DFT results

Fe3Ni3Ga2 (space group Fmmm) by LDA (remark: doubtful: it includes the strain energy of another functional's geometry) -> energy of mixing from Fe3Ga and Ni3Ga in the Pm-3m structure 60.80 meV/atom
Ba3Mg2As4 (space group #12), at a pressure of 1.5 GPa by SOGGA -> volume 27.5 Å³/atom
CsK3AuCl3 (space group #221), biaxially strained by +3% in the (111) plane, cell otherwise fixed by r2SCAN (remark: without LO-TO splitting) -> top optical phonon 144 cm-1
YCuP2 (space group I-4m2) by SevenNet-0 (machine-learned potential) -> energy of formation -0.88 eV/atom
TiIrPtNi (space group #47) by LDA -> volume 13.2 Å³/atom
In2GaB6 (space group #166) by LDA (remark: without LO-TO splitting) -> top optical phonon 779 cm-1
ordered Al0.875In0.125 (space group #225) by SOGGA -> density of states within about 0.2 eV of the Fermi level 0.419 states/eV per atom
rock-salt GaN by r2SCAN (remark: without LO-TO splitting) -> top optical phonon 264 cm-1; vs experimental value: GaN (F-43m): highest zone-centre phonon = 552 cm⁻¹